rev-vdW-DF2 predicts that PdO2F2 in P-1 (+1.6% (100) biaxial strain) has an average electron effective mass of 2.05 m0.
HSE06+D3(BJ) predicts that C12H4F4I2O2 in P-1 has a calculated E_g of 2.01 eV.
GLLB-SC predicts that B4P3As in I-42m (remark: doubtful) has an average electron effective mass of 0.30 m0.
r2SCAN meta-GGA gives FeCoAl in P63/mmc (remark: doubtful) a volume per atom of 12.1 Å³/atom.
r2SCAN meta-GGA predicts that inverse Heusler Ti2FeGa in F-43m has an enthalpy of formation of -0.10 eV atom⁻¹.
rVV10 predicts that C12H8AuN5O3 in C2 has a volume per atom of 11.3 Å³/atom.
HSE06@PBE predicts that ZrSiC2 in P3m1 (-0.75% (0001) biaxial strain) has a calculated smallest direct gap of 0.819 eV.
r²SCAN-L predicts that Cu3Ge in I4/mmm has a density of states within about 0.2 eV of the Fermi energy of 0.258 states/eV per atom and a Fermi velocity averaged over the Fermi surface of 8.548 10⁵ m/s.
DFT-LDA gives FePdCu2 in I-4m2 a density of states within about 0.2 eV of the Fermi energy of 0.835 states/eV per atom, a Fermi velocity averaged over the Fermi surface of 2.863 10⁵ m/s, a spin polarisation of the electronic states near the Fermi level of -64.61 %, a Hill-averaged shear modulus G_H of 65.73 GPa, an aggregate Young's modulus Y (VRH) of 177.8 GPa and an elastic stiffness c11 of 242.1 GPa.
PET-OMAD-S+D3(BJ) (machine-learned potential) predicts that C6H3Br3 in C2/c has a volume per atom of 15.1 Å³/atom.
r2SCAN meta-GGA gives Ga2Al4P5As in Cm (+2% (001) biaxial strain) a calculated smallest direct gap of 2.037 eV.
DFT-LDA gives InBr in Fm-3m a volume per atom of 32.8 Å³/atom. Experimentally, InBr (Cmcm) has a volume of 32.67 Å³/atom (diffraction).
r2SCAN meta-GGA gives GeSi5C5Sn in Pmm2 a volume per atom of 12.6 Å³/atom.
r2SCAN meta-GGA predicts that Cr4CoNiB4 in Pmmm has a maximum distance from Co to its first-shell neighbors of 1.991 Å.
MACE-MPA-0 (machine-learned potential) predicts that Fe4CoNi15 in P4/mmm (pressure: 12 GPa) has a volume per atom of 10.6 Å³/atom.
DFT-LDA gives SrSbS4 in P-1 (+1.5% (001) biaxial strain) an average electron effective mass of 0.51 m0.